DFT results

A15 V3Ir (Pm-3n) by DFT-LDA → a-axis length 4.692 Å, density ρ 11.09 g/cm³, mean NN distance 2.415 Å [expt.: a = 4.788 Å (experimental value quoted from ICSD 104591)]
FeNiB (Amm2) by DFT (PBE) → a-axis length 4.222 Å, b lattice parameter 7.099 Å, cell length c 7.126 Å, density ρ 7.797 g/cm³, mean NN distance 2.127 Å, shortest bond length from Fe to its first coordination sphere 2.148 Å
AsCrSe4, sheet by DFT (PBEsol) → a-axis length 3.415 Å, b lattice parameter 6.350 Å, mean NN distance 2.470 Å, out-of-plane distance between the outermost atoms 2.966 Å, shortest bond length from Cr to its first coordination sphere 2.446 Å, first-shell Cr bond distance (max.) 2.460 Å
LaN4Sr2Ta (C2/m, No. 12) by DFT (PBE) → a-axis length 12.07 Å, b lattice parameter 3.449 Å, cell length c 6.232 Å, density ρ 7.173 g/cm³, mean NN distance 2.304 Å, interaxial angle β in the conventional cell 100.5 deg
hexagonal-diamond Ge (P63/mmc), +1.2% biaxial strain in the (0001) plane by DFT (PBEsol) → a-axis length 4.054 Å, cell length c 6.580 Å, density ρ 5.152 g/cm³, mean NN distance 2.477 Å, shortest bond length from Ge to its first coordination sphere 2.477 Å, first-shell Ge bond distance (max.) 2.478 Å [expt.: Ge (P63/mmc): a = 3.986, c = 6.577 Å (nanostructure, synchrotron X-ray diffraction); unstrained Ge (diamond type, Fd-3m): density = 5.35 g/cm³]
KLaSn2O6 (P4/mmm), +3% biaxial strain in the (001) plane by r2SCAN meta-GGA → a-axis length 4.176 Å, cell length c 8.035 Å, density ρ 6.060 g/cm³, mean NN distance 2.210 Å, shortest bond length from O to its first coordination sphere 1.991 Å, first-shell O bond distance (max.) 2.106 Å
AlGa5N6 (R3, No. 146), -1% [0001] uniaxial strain by r2SCAN meta-GGA → a-axis length 5.508 Å, cell length c 15.33 Å, density ρ 5.685 g/cm³, mean NN distance 1.919 Å, shortest bond length from Ga to its first coordination sphere 1.939 Å, first-shell Ga bond distance (max.) 1.955 Å
ordered HfSe1.75Te0.25 (Pm, No. 6), (001) in-plane biaxial strain of +3% by PBE+D3(BJ) → a-axis length 6.641 Å, b lattice parameter 3.845 Å, cell length c 12.21 Å, density ρ 7.429 g/cm³, mean NN distance 2.700 Å, shortest bond length from Se to its first coordination sphere 2.666 Å
BaO6SrTi2 (P4/mmm, No. 123) by DFT (PBEsol) → a-axis length 3.942 Å, cell length c 7.878 Å, density ρ 5.653 g/cm³, mean NN distance 2.122 Å
OSTi2 (Imm2, No. 44) by DFT (PBEsol) → a-axis length 2.986 Å, b lattice parameter 6.101 Å, cell length c 5.328 Å, density ρ 4.920 g/cm³, mean NN distance 2.235 Å, shortest bond length from O to its first coordination sphere 2.195 Å
C2NbZr (R-3m, No. 166), -0.75% [0001] uniaxial strain by DFT (PBE) → a-axis length 3.241 Å, cell length c 15.80 Å, density ρ 7.215 g/cm³, mean NN distance 2.271 Å, shortest bond length from C to its first coordination sphere 2.254 Å, first-shell C bond distance (max.) 2.323 Å
HfLi2O6W (R3, No. 146), +1.2% [0001] uniaxial strain by DFT (PBE) → a-axis length 5.189 Å, cell length c 14.11 Å, density ρ 7.150 g/cm³, mean NN distance 1.968 Å, shortest bond length from Hf to its first coordination sphere 2.014 Å, first-shell Hf bond distance (max.) 2.170 Å
TiTaN2 (P3m1), +2.4% biaxial strain in the (0001) plane by r2SCAN meta-GGA → a-axis length 3.262 Å, cell length c 5.587 Å, density ρ 8.286 g/cm³, mean NN distance 1.982 Å, shortest bond length from Ta to its first coordination sphere 2.015 Å, first-shell Ta bond distance (max.) 2.121 Å
PbTh (I41/amd, No. 141) by r2SCAN meta-GGA → a-axis length 4.684 Å, cell length c 11.22 Å, density ρ 11.85 g/cm³, mean NN distance 3.312 Å, shortest interatomic distance involving Pb 3.312 Å [expt.: a = 4.545, c = 11.288 Å (diffraction), density = 12.51 g/cm³ (tetragonal, related to α-ThSi2, X-ray density, X-ray powder diffraction)]
CoRh (R-3m, No. 166) by DFT (PBE) → a-axis length 2.642 Å, cell length c 12.71 Å, density ρ 10.50 g/cm³, mean NN distance 2.610 Å
Cd3BN3 (P4/mmm) by DFT (PBEsol) → a-axis length 3.298 Å, cell length c 8.480 Å, density ρ 7.024 g/cm³, mean NN distance 1.889 Å, shortest bond length from B to its first coordination sphere 1.357 Å, first-shell B bond distance (max.) 1.357 Å
Mn3NSn (R-3m, No. 166), at a pressure of 8 GPa by DFT (PBE) → a-axis length 5.384 Å, cell length c 6.867 Å, density ρ 8.599 g/cm³, mean NN distance 2.082 Å, shortest bond length from N to its first coordination sphere 1.930 Å, first-shell N bond distance (max.) 1.930 Å
MgO (Fm-3m) by DFT (PBEsol) → a-axis length 4.210 Å, density ρ 3.588 g/cm³, mean NN distance 2.105 Å, shortest interatomic distance involving Mg 2.105 Å [expt.: a = 4.203 Å (face-centred cubic), density = 3.58 g/cm³ (periclase, 298 K)]
NbO4V (Cmmm, No. 65) by DFT (PBEsol) → a-axis length 6.569 Å, b lattice parameter 6.661 Å, cell length c 2.954 Å, density ρ 5.341 g/cm³, mean NN distance 1.972 Å, shortest bond length from Nb to its first coordination sphere 1.993 Å
NiO6PtSm2 (P21/c, No. 14) by PBE+U → a-axis length 5.410 Å, b lattice parameter 5.794 Å, cell length c 9.460 Å, interaxial angle β in the conventional cell 124.8 deg
BaMn4O6 (P-4m2, No. 115) by PBE+U → a-axis length 4.113 Å, cell length c 16.21 Å
ordered Hf0.2Zr0.8O2 (R-3m, No. 166) by DFT (PBE) → a-axis length 3.613 Å, cell length c 44.26 Å, density ρ 7.004 g/cm³, mean NN distance 2.209 Å
Ca2O6SiTi (P4/mmm, No. 123) by DFT (PBE) → a-axis length 5.257 Å, cell length c 3.813 Å, density ρ 3.973 g/cm³, mean NN distance 1.983 Å, shortest bond length from Si to its first coordination sphere 1.771 Å, first-shell Si bond distance (max.) 1.906 Å
LaMn2Ge2 (I4/mmm) by DFT (PBE) → a-axis length 4.056 Å, cell length c 11.13 Å, density ρ 7.150 g/cm³, mean NN distance 2.597 Å, shortest bond length from La to its first coordination sphere 3.197 Å, first-shell La bond distance (max.) 3.442 Å [expt.: a = 4.19, c = 10.95 Å (single crystal, X-ray diffraction)]
CoNiRuSi6 (P3m1, No. 156), (0001) in-plane biaxial strain of -0.75% by DFT (PBE) → a-axis length 3.810 Å, cell length c 9.784 Å, density ρ 5.229 g/cm³, mean NN distance 2.329 Å, shortest bond length from Ru to its first coordination sphere 2.403 Å, first-shell Ru bond distance (max.) 2.540 Å
AuCuIn8Mn2 (P422, No. 89), -1% [110] uniaxial strain by DFT (PBE) → a-axis length 6.745 Å, cell length c 5.616 Å, density ρ 8.376 g/cm³, mean NN distance 2.823 Å, shortest bond length from Mn to its first coordination sphere 2.808 Å, first-shell Mn bond distance (max.) 2.925 Å
Fe7O8 (R-3m), -1.5% uniaxial strain along [0001] by DFT (PBEsol) → a-axis length 5.879 Å, cell length c 14.75 Å, density ρ 5.854 g/cm³, mean NN distance 2.066 Å, shortest bond length from Fe to its first coordination sphere 2.041 Å, first-shell Fe bond distance (max.) 2.108 Å
Co6ErGe4Sn2 (P6/mmm, No. 191) by DFT (PBE) → a-axis length 5.171 Å, cell length c 8.145 Å
Pt3SSe5 (P3m1, No. 156), (0001) in-plane biaxial strain of -1% by PBE+D3(BJ) → a-axis length 3.704 Å, cell length c 14.53 Å, density ρ 9.738 g/cm³, mean NN distance 2.495 Å, shortest bond length from Se to its first coordination sphere 2.502 Å, first-shell Se bond distance (max.) 2.513 Å
ordered Ge0.75Si1.25C (Pm, No. 6) by r2SCAN meta-GGA → a-axis length 4.872 Å, b lattice parameter 3.001 Å, cell length c 11.18 Å, density ρ 4.132 g/cm³, mean NN distance 1.933 Å, interaxial angle β in the conventional cell 92.29 deg
AuAg2Sn (Pmm2), -1.6% biaxial strain in the (010) plane by DFT (PBEsol) → a-axis length 2.967 Å, b lattice parameter 9.518 Å, cell length c 5.250 Å, density ρ 11.90 g/cm³, mean NN distance 2.866 Å, shortest bond length from Au to its first coordination sphere 2.838 Å
F6GaNiTl (P-31c, No. 163) by PBE+U → a-axis length 5.642 Å, cell length c 8.973 Å